DFT results

## Cd₃HgS₃Se in P3m1
Stillinger-Weber (force field) results
remark: without LO-TO splitting
highest phonon wavenumber at q = 0 (without LO–TO splitting): 375 cm^-1

## Li3Al2NiO6 in C2/m
PET-OMat-S (machine-learned potential) results
remark: without LO-TO splitting
highest phonon wavenumber at q = 0 (without LO–TO splitting): 622 cm^-1

## LaYO₃ (lanthanum yttrium oxide) in P3̄m1
GGA-PBEsol results
remark: without LO-TO splitting
highest phonon wavenumber at q = 0 (without LO–TO splitting): 544 cm^-1

## SiGe in Pmma, (100)-plane biaxial strain: -3%, cell clamped out of plane
Tersoff (force field) results
remark: without LO-TO splitting
highest phonon wavenumber at q = 0 (without LO–TO splitting): 550 cm^-1
lab value: Si0.5Ge0.5 (diamond-type random alloy, Fd-3m): highest zone-centre phonon = 490 cm⁻¹ (film, 300 K, Raman scattering)

## wurtzite indium antimonide
PBE+D3(BJ) results
remark: without LO-TO splitting
highest phonon wavenumber at q = 0 (without LO–TO splitting): 181 cm^-1
lab value: InSb (zinc blende, F-43m): highest zone-centre phonon = 180 cm⁻¹ (Raman spectroscopy)

## CaCd₂ in I4/mmm
GGA-PBE results
remark: without LO-TO splitting
highest phonon wavenumber at q = 0 (without LO–TO splitting): 151 cm^-1

## Pb₂BiNbO₆ in Amm2
SevenNet-0+D3(BJ) (machine-learned potential) results
remark: without LO-TO splitting
highest phonon wavenumber at q = 0 (without LO–TO splitting): 758 cm^-1

## HfSiC2 in P3m1
PET-OMAD-S (machine-learned potential) results
remark: without LO-TO splitting
highest phonon wavenumber at q = 0 (without LO–TO splitting): 868 cm^-1

## wurtzite aluminum phosphide in P6₃mc, under biaxial strain of +1% in the (0001) plane
MACE-MPA-0 (machine-learned potential) results
remark: without LO-TO splitting
highest phonon wavenumber at q = 0 (without LO–TO splitting): 393 cm^-1

## ReO3-type tungsten trioxide
MACE-MPA-0 (machine-learned potential) results
remark: without LO-TO splitting
highest phonon wavenumber at q = 0 (without LO–TO splitting): 576 cm^-1

## ZrCl (zirconium monochloride), sheet
r2SCAN meta-GGA results
remark: without LO-TO splitting
highest phonon wavenumber at q = 0 (without LO–TO splitting): 305 cm^-1

## Li₂TaNbO₆ in Amm2
SevenNet-0 (machine-learned potential) results
remark: without LO-TO splitting
highest phonon wavenumber at q = 0 (without LO–TO splitting): 863 cm^-1

## TiSe (titanium monoselenide) in P6₃/mmc
GGA-PBEsol results
remark: without LO-TO splitting
highest phonon wavenumber at q = 0 (without LO–TO splitting): 266 cm^-1

## Ga₈As₇P in P3m1, (0001)-plane biaxial strain: -2.4%, cell clamped out of plane
GFN1-xTB (tight binding) results
remark: without LO-TO splitting
highest phonon wavenumber at q = 0 (without LO–TO splitting): 337 cm^-1

## MnGa2Al in Fm-3m
PET-OMat-S (machine-learned potential) results
remark: not the ground state; without LO-TO splitting
highest phonon wavenumber at q = 0 (without LO–TO splitting): 180 cm^-1

## In₂Al₂PBi₃ in Pmm2
PET-MAD-S 1.6 (machine-learned potential) results
remark: without LO-TO splitting
highest phonon wavenumber at q = 0 (without LO–TO splitting): 371 cm^-1

## Sr₃Ga in Fm3̄m
DFT-LDA results
remark: without LO-TO splitting
highest phonon wavenumber at q = 0 (without LO–TO splitting): 120 cm^-1

## AuAg₃ in Cmmm
GGA-PBE results
remark: without LO-TO splitting
highest phonon wavenumber at q = 0 (without LO–TO splitting): 156 cm^-1

## InAlO₃ in P6₃/mmc
GGA-PBEsol results
remark: without LO-TO splitting
highest phonon wavenumber at q = 0 (without LO–TO splitting): 760 cm^-1

## WS₂ (tungsten disulfide) in P6₃/mmc, under biaxial strain of +3.6% in the (0001) plane
optB88-vdW results
remark: without LO-TO splitting
highest phonon wavenumber at q = 0 (without LO–TO splitting): 407 cm^-1
lab value: WS2 (P63/mmc): highest zone-centre phonon = 438 cm⁻¹ (at 300 K, by infrared reflectance, on a pressed pellet)

## InGaS₃ in R3c, under biaxial strain of +1.5% in the (0001) plane
r2SCAN meta-GGA results
remark: without LO-TO splitting
highest phonon wavenumber at q = 0 (without LO–TO splitting): 345 cm^-1

## CuIn₂ in Fm3̄m
GGA-PBEsol results
remark: without LO-TO splitting
highest phonon wavenumber at q = 0 (without LO–TO splitting): 159 cm^-1

## Ag₃Pd₃Sn₂ in P6̄m2
MACE-MPA-0 (machine-learned potential) results
remark: without LO-TO splitting
highest phonon wavenumber at q = 0 (without LO–TO splitting): 155 cm^-1

## Mg2CuCd in Fm-3m
GGA-PBEsol results
remark: without LO-TO splitting
highest phonon wavenumber at q = 0 (without LO–TO splitting): 242 cm^-1

## α-germanium telluride, (112̄0)-plane biaxial strain: -1.5%, cell clamped out of plane
GGA-PBE results
remark: without LO-TO splitting
highest phonon wavenumber at q = 0 (without LO–TO splitting): 141 cm^-1
lab value: unstrained GeTe (rhombohedral, R3m): highest zone-centre phonon = 140 cm⁻¹ (A1 mode, Raman)

## Fe₃CoNi₈ in P2/m
MACE-MPA-0 (machine-learned potential) results
remark: without LO-TO splitting
highest phonon wavenumber at q = 0 (without LO–TO splitting): 264 cm^-1

## CrMnP₂ in P3̄m1
PET-OMat-S (machine-learned potential) results
remark: without LO-TO splitting
highest phonon wavenumber at q = 0 (without LO–TO splitting): 403 cm^-1

## BaAg2O2 in P-3m1
GGA-PBE results
remark: without LO-TO splitting
highest phonon wavenumber at q = 0 (without LO–TO splitting): 331 cm^-1

## Sc₅InN₆ in P2/m, uniaxial strain ε = +2% along [010]
GGA-PBE results
remark: without LO-TO splitting
highest phonon wavenumber at q = 0 (without LO–TO splitting): 615 cm^-1

## rhombohedral indium oxide, under biaxial strain of -2.4% in the (0001) plane
GGA-PBEsol results
remark: without LO-TO splitting
highest phonon wavenumber at q = 0 (without LO–TO splitting): 617 cm^-1
lab value: In2O3 (R-3c): highest zone-centre phonon = 590 cm⁻¹ (the highest Raman-active mode, of Eg symmetry, at room temperature, by Raman scattering, on a powder)

## Au3Cd in Pm-3m, at 3 GPa
AM05 results
remark: without LO-TO splitting
highest phonon wavenumber at q = 0 (without LO–TO splitting): 156 cm^-1

## Ag₂SiO₃ (silver metasilicate) in Pmmn
r2SCAN meta-GGA results
remark: without LO-TO splitting
highest phonon wavenumber at q = 0 (without LO–TO splitting): 1098 cm^-1